First-principles data

According to DFT (PBEsol), Ge1 O6 Sn1 Zn2 in R3 has a computed smallest direct gap of 1.872 eV.

At the DFT (PBEsol) level, Ag1 Rb5 Te3 in P-62m shows a computed smallest direct gap of 1.132 eV.

According to DFT (PBE), monoclinic barium bismuthate in C2/m (remark: doubtful: the gap is so narrow that the bands may be crossed or inverted) has a computed smallest direct gap of 0.888 eV.

At the PBE0@PBE level, Al2 Ga1 P3 in I-4m2 ((100)-plane biaxial strain: +2%) shows a computed smallest direct gap of 3.140 eV.

According to BLYP, Al3 In1 O6 in Cm (under biaxial strain of +1.6% in the (001) plane, other dimensions fixed) has a computed smallest direct gap of 3.231 eV.

At the hybrid DFT (HSE06) level, SiGe7 in P3m1 shows a computed smallest direct gap of 0.619 eV.

At the DFT (PBE) level, lonsdaleite (carbon) (under biaxial strain of -4.5% in the (10-10) plane, other dimensions fixed) shows a computed smallest direct gap of 4.103 eV. In experiments on unstrained C (diamond, Fd-3m), the smallest direct gap is 7.12 eV (single crystal, 133 K, reflectance).

According to GW (G₀W₀@PBE), argutite (germanium dioxide) has a computed smallest direct gap of 3.134 eV. As measured, GeO2 (P42/mnm) has a band gap of 4.68 eV (rutile).

At the DFT (PBE) level, wurtzite lithium fluoride shows a computed smallest direct gap of 7.601 eV. In experiments on LiF (Fm-3m), the band gap is 13.6 eV (direct, at zone centre).

According to B3LYP, LiNbO3-type zinc metastannate in R3c has a computed smallest direct gap of 3.341 eV. Measurements on it find a band gap of 3.4 eV.

According to hybrid DFT (HSE06), zincblende boron phosphide has a computed smallest direct gap of 4.330 eV. When BP (F-43m) is measured, the smallest direct gap is 4.25 eV (film, photo- and electroreflectance).

At the HSE06@PBE level, CO2 in P3121 shows a computed smallest direct gap of 8.774 eV.

At the r2SCAN+rVV10 level, trigonal tellurium shows a computed smallest direct gap of 0.304 eV. Experiment gives Te (P3221) a band gap of 0.33 eV (0 K).

According to DFT (LDA), Al2O3 in R-3m (on the lattice of V2O3) has a computed smallest direct gap of 2.049 eV. As measured, unstrained Al2O3 (R-3c) has a band gap of 8.8 eV.

According to r2SCAN+D3(BJ), SrPbSbI in Pmm2 (on the lattice of SrPbAsI) has a computed smallest direct gap of 1.270 eV.

At the B3LYP level, titanium orthosilicate (TiSiO4) in P21 shows a computed smallest direct gap of 6.050 eV.

At the SCAN level, sodium aluminum molybdate (NaAlMo2O8) in P2 (at the lattice parameters of AgAlMo2O8) shows a computed smallest direct gap of 2.667 eV. When unstrained NaAlMo2O8 (monoclinic, C2/c) is measured, the optical gap is 4.5 eV (ceramic, diffuse reflectance).

At the GW (G₀W₀@PBE) level, vacancy-ordered double perovskite cesium hexabromopalladate(IV) in Fm-3m shows a computed smallest direct gap of 2.376 eV.

At the DFT (PBE) level, Ga2 In2 Se1 Te3 in Fmm2 (remark: doubtful: the gap is so narrow that the bands may be crossed or inverted) shows a computed smallest direct gap of 0.376 eV.

At the DFT (r2SCAN) level, O5 Ti1 W1 in Pm (at the lattice parameters of HfWO5) shows a computed smallest direct gap of 1.900 eV.

According to WC, TlAlO2 in Fd-3m has a computed smallest direct gap of 2.369 eV.

At the HSE06@PBE level, As2 O7 Sn2 in P21/c (at the lattice parameters of Sn2P2O7) shows a computed smallest direct gap of 3.024 eV.

According to PBEsol0, Cu3TaTe4 in P-43m has a computed smallest direct gap of 2.909 eV.

According to DFT (PBE), C1 O6 Sn2 in C222 has a computed smallest direct gap of 1.800 eV.

According to DFT (r2SCAN), W3MoO8 in P-6m2 has a computed smallest direct gap of 1.371 eV.

At the HSE06@PBE level, an isolated sheet of Mo1 S2 Se6 W3 (+1.5% equibiaxial in-plane strain) shows a computed smallest direct gap of 1.865 eV.

At the HSE06@PBE level, tetragonal BiOCl in P4/nmm (at 4 GPa) shows a computed smallest direct gap of 4.101 eV. In experiments on BiOCl (P4/nmm) at ambient pressure, the smallest direct gap is 3.5 eV (298 K, optical absorption).

According to DFT (PBE), Li2 Nb1 O6 Ta1 in R-3 has a computed smallest direct gap of 3.026 eV.

At the DFT (PBE) level, an isolated sheet of Se1 Te1 W1 (+2% equibiaxial in-plane strain) shows a computed smallest direct gap of 1.137 eV.

According to HSE06@PBE, Ge2 N6 Si1 Zn3 in C2/m has a computed smallest direct gap of 2.290 eV.

According to DFT (PBEsol), In2 N7 Sc4 Y1 in R3m ((11-20)-plane biaxial strain: -2%) has a computed smallest direct gap of 1.253 eV.

At the GW (G₀W₀@PBE) level, Cd1 F3 Li1 in Pm-3m shows a computed smallest direct gap of 7.444 eV.